tetragonal KLiS [P4/nmm]
functional: hybrid DFT (HSE06)
computed lowest direct band-gap energy E_dir: 4.282 eV

tetragonal GeLiO4P [I-4], keeping the LiBGeO4 lattice
functional: DFT (r2SCAN)
computed lowest direct band-gap energy E_dir: 2.821 eV

rhombohedral germanium telluride
functional: DFT (LDA)
computed lowest direct band-gap energy E_dir: 0.467 eV

cubic KTO, -1% (001) biaxial strain
functional: DFT (r2SCAN)
computed lowest direct band-gap energy E_dir: 3.257 eV
experiment: unstrained KTaO3 (Pm-3m): smallest direct gap 4.15 eV (295 K, spectroscopic ellipsometry)

orthorhombic AlGa2Sb3 [Imm2]
functional: mBJ
computed lowest direct band-gap energy E_dir: 1.242 eV

antifluorite lithium selenide
functional: GW (G0W0@PBEsol)
computed lowest direct band-gap energy E_dir: 5.034 eV

cubic barium fluoride, uniaxially strained by +3% along [110]
functional: HSE06@PBE
computed lowest direct band-gap energy E_dir: 8.897 eV
experiment: unstrained BaF2 (Fm-3m): smallest direct gap 11.0 eV (far-UV reflectance)

YAlN2 [P3m1], at 3 GPa
functional: revTPSS
computed lowest direct band-gap energy E_dir: 2.530 eV

RbLuS2 [R-3m], on the lattice of RbLaS2
functional: optB88-vdW
computed lowest direct band-gap energy E_dir: 2.709 eV

MgZnO2 [P3m1]
functional: DFT (r2SCAN)
computed lowest direct band-gap energy E_dir: 2.314 eV
experiment: MgZnO2 (alloy, P63mc): band gap 4.5 eV (film)

Nowotny–Juza lithium zinc nitride
functional: DFT-PBEsol
computed lowest direct band-gap energy E_dir: 0.681 eV
experiment: band gap 1.98 eV (photoacoustic spectroscopy)

GeSiO4 [Cmmm]
functional: GW (G0W0@PBE)
computed lowest direct band-gap energy E_dir: 5.639 eV

RbO3Cl [R3m]
functional: GW (G0W0@PBE)
computed lowest direct band-gap energy E_dir: 8.681 eV

zinc-blende AlP [F-43m], +2% uniaxial strain along [111], other dimensions held
functional: GW (G0W0@PBE)
computed lowest direct band-gap energy E_dir: 3.898 eV
experiment: unstrained AlP (F-43m): smallest direct gap 3.62 eV (experimental value from Madelung's handbook)

antiperovskite ClNa3O, +1% (001) biaxial strain
functional: GW (G0W0@PBE)
computed lowest direct band-gap energy E_dir: 4.051 eV

trigonal C2HfSi [P3m1], -0.8% (0001) biaxial strain
functional: TASK
computed lowest direct band-gap energy E_dir: 1.789 eV

rhombohedral STeZn2 [R3m]
functional: HSE06@PBE
computed lowest direct band-gap energy E_dir: 1.113 eV

cubic GeHfNi [F-43m]
functional: PBE0
computed lowest direct band-gap energy E_dir: 2.453 eV

trigonal CaGaGeH [P3m1]
functional: DFT-PBEsol
computed lowest direct band-gap energy E_dir: 0.827 eV

K4CdSb2 [R-3m]
functional: DFT (LDA)
computed lowest direct band-gap energy E_dir: 0.731 eV

GaBNP [P3m1], +3% biaxial strain in the (0001) plane, other dimensions held
functional: HSE06@PBE
computed lowest direct band-gap energy E_dir: 1.111 eV

cubic boron arsenide [F-43m], +2.4% (110) biaxial strain
functional: GW (G0W0@PBE)
computed lowest direct band-gap energy E_dir: 3.611 eV
experiment: unstrained BAs (F-43m): smallest direct gap 4.12 eV (298 K, ellipsometry)

B1 strontium sulfide, +1.5% (111) biaxial strain
functional: HSE06@PBE
computed lowest direct band-gap energy E_dir: 3.971 eV
experiment: unstrained SrS (NaCl type, Fm-3m): smallest direct gap 4.83 eV (single crystal, 2 K, direct gap at X point)

Li3Sb [Fm-3m]
functional: revPBE+D3(BJ)+SOC
computed lowest direct band-gap energy E_dir: 2.743 eV
experiment: Li3Sb (Fm-3m): smallest direct gap 3.1 eV (film, optical)

zincblende mercury selenide, at p = 6 GPa
functional: PBE0
remark: doubtful: the k-mesh, or the interpolation on it, may be too coarse
computed lowest direct band-gap energy E_dir: 0.554 eV
experiment: HgSe (F-43m) at ambient pressure: band gap 0.0 eV (zero-gap material)

zincblende aluminum arsenide
functional: WC
computed lowest direct band-gap energy E_dir: 1.929 eV
experiment: smallest direct gap 3.13 eV (Gamma-Gamma)

trigonal GaHSnSr [P3m1], +1.6% (0001) biaxial strain
functional: DFT-PBEsol
computed lowest direct band-gap energy E_dir: 0.390 eV

hexagonal lanthanum scandate [P-6m2]
functional: HSEsol
computed lowest direct band-gap energy E_dir: 3.316 eV
experiment: LaScO3 (Pnma): band gap 6.0 eV (onset of optical conductivity)

In2GaN3 [P-3m1], on the lattice of In2AlN3
functional: DFT-PBEsol
computed lowest direct band-gap energy E_dir: 0.917 eV

tetragonal AlGaN2 [P4/mmm], uniaxially strained by -1% along [001]
functional: HSE06@PBE
computed lowest direct band-gap energy E_dir: 3.379 eV

fluorite-type mercuric fluoride
functional: GW (G0W0@PBE)
computed lowest direct band-gap energy E_dir: 2.666 eV

tetragonal Al3AsP2 [I-4m2], keeping the Ga3P2As lattice
functional: HSE06@PBE
computed lowest direct band-gap energy E_dir: 2.568 eV